DFT results

Compound	Space group	Case	expt.	Functional	Remark	Result
orthorhombic Ba₃CdO₄	Cmmm	-	-	PBEsol+D3	-	m_e* 0.29 m0
tetragonal RuPt₃Cu₂Al₆	I4mm	-	-	r2SCAN meta-GGA	-	mean density of states in a window of roughly ±0.4 eV centred on E_F 0.304 states/eV per atom; frequency of the highest optical mode at Γ in the computed cell 364.1 1/cm
Cu2AlGaSe4	I-4	-	-	DD-RSH-CAM	-	calculated lowest direct bandgap 2.300 eV
rhombohedral CaMgSe₂	R-3m	-	-	PET-MAD-S 1.6 (machine-learned potential)	-	elastic constant C44 40.62 GPa; Poisson's ratio (Hill) 0.233; v_L (polycrystal) 5.210 km/s; v_t (polycrystal) 3.074 km/s; elastic Debye temperature θ_D 355.3 K
tetragonal Ga₅PAs₄	I-4m2	-	-	PET-OMAD-S+D3(BJ) (machine-learned potential)	without LO-TO splitting	highest Γ-point phonon frequency 355 1/cm
triclinic BaSrB₂Se₅	P1	on the lattice of BaSrB2S5	-	RS-DDH	-	calculated band gap 2.92 eV
tetragonal Ce₃Ni₂O₆	I4/mmm	-	-	PBEsol+SOC	-	mean density of states in a window of roughly ±0.4 eV centred on E_F 1.463 states/eV per atom; largest local spin magnetic moment μ_spin 0.489 μB; maximum on-site orbital magnetic moment (absolute value) 0.261 μB
tetragonal Mg₃BN₃ (magnesium boron nitride)	P4/mmm	+3% biaxial strain in the (001) plane, other dimensions held	-	mBJ	-	calculated band gap 1.05 eV
tetragonal MgZn₄Se₅	I-4m2	-4.5% biaxial strain in the (001) plane, other dimensions held	-	DFT (PBEsol)	-	E_strained − E_unstrained 42.83 meV/atom; average in-plane stress (σ_xx + σ_yy)/2 (tensile > 0) -7.291 GPa
tetragonal ZrTiPd	P4/mmm	-	-	HSE06 hybrid DFT	-	cell volume per atom 18.0 Å3/atom
monoclinic CsK₂RbAu₂P₂	Pm	-	-	r²SCAN+D3(BJ)	-	calculated lowest direct bandgap 1.170 eV
orthorhombic Mo₂WH₃	Cmcm	-	-	DFT-LDA	-	enthalpy of formation -0.13 eV/atom
alpha-silver gallium oxide	R-3m	+2% uniaxial strain along [11-20], other dimensions held	unstrained AgGaO2 (3-layer polytype, R-3m): highest zone-centre phonon 674 cm⁻¹ (powder, Raman)	r2SCAN meta-GGA	without LO-TO splitting	highest Γ-point phonon frequency 658 1/cm
hexagonal HfRuC	P-62m	-	-	PET-OMAD-S (machine-learned potential)	-	incompressibility 269 GPa
gamma′-TiNi₃	-	-	-	DFT (PBEsol)	-	lowest ω_opt(Γ) (< 0 if imaginary) 206.2 1/cm
rhombohedral Hf₂WAl₃	R-3m	+3% uniaxial strain along [0001]	-	PET-OMAD-S (machine-learned potential)	-	cell volume per atom 17.4 Å3/atom
Mg3ZnGe2O8	R-3m	-	-	DFT (PBEsol)	-	elastic constant C33 313.0 GPa; elastic constant C44 84.73 GPa; Poisson's ratio (Hill) 0.275; v_L (polycrystal) 7.818 km/s; v_t (polycrystal) 4.358 km/s; elastic Debye temperature θ_D 667.2 K
orthorhombic LaPt₂Cu	Cmmm	-	-	HSE06 hybrid DFT	-	calculated band gap 0.00 eV
tetragonal Ca₂CuNiGe₂	P-4m2	-	-	DFT (PBEsol)	-	lowest ω_opt(Γ) (< 0 if imaginary) 72.95 1/cm; phonon-limited in-plane resistivity ρ_ab at 300 K 20.70 micro-ohm cm; phonon-limited electrical resistivity ρ_c at 300 K 84.19 micro-ohm cm; λ_e-ph 0.377; electron mean free path at 300 K 5.866 nm
tetragonal LiCa₂NS	P4/mmm	-	-	DFT-LDA	-	enthalpy of formation -1.62 eV/atom
trigonal Mg₃Cd₂ZnSe₆	P3m1	-	-	optB86b-vdW	-	m_e* 0.13 m0
PdIn2	I4/mcm	-	-	MACE-MPA-0 (machine-learned potential)	without LO-TO splitting	highest Γ-point phonon frequency 179 1/cm
orthorhombic Y₄P₃Sb	Cmmm	-	-	HSE06 hybrid DFT	-	enthalpy of formation -1.70 eV/atom
rhombohedral LaH₂I	R-3m	-	-	DFT-LDA	without LO-TO splitting	highest Γ-point phonon frequency 1069 1/cm
Ag2ZnGeS4	I-42m	-	-	r2SCAN meta-GGA	without LO-TO splitting	highest Γ-point phonon frequency 375 1/cm
zinc-blende AlP	F-43m	-0.5% biaxial strain in the (110) plane	-	DFT (PBEsol)	-	cell volume per atom 20.3 Å3/atom
rhombohedral Ga₇NP₃Sb₃	R3m	-	-	HSEsol	-	calculated band gap 0.00 eV
trigonal Zr₃V₂NbN₆	P3m1	-	-	DFT (PBEsol)	-	lowest ω_opt(Γ) (< 0 if imaginary) 99.37 1/cm
hexagonal BaNiO₃ (barium nickelate)	P6₃mc	-1.5% uniaxial strain along [11-20]	-	mBEEF	-	E_strained − E_unstrained 1.582 meV/atom; uniaxial tensile stress (negative in compression) -2.112 GPa
tetragonal K₂Ba₂AsP	P-4m2	-	-	r2SCAN meta-GGA	-	ε(0) 9.8
cubic Ca₃GaN	Pm-3m	-	-	SevenNet-l3i5 (machine-learned potential)	without LO-TO splitting	highest Γ-point phonon frequency 344 1/cm
trigonal Mo₄STe₇	P3m1	-	-	r²SCAN+rVV10	-	unit cell dimension a 3.494 Å; unit-cell parameter c 27.91 Å; ρ 7.368 g/cc; mean nearest-neighbour distance 2.672 Å; shortest S–neighbor distance in the first coordination shell 2.467 Å; largest S–ligand distance in the first coordination shell 2.467 Å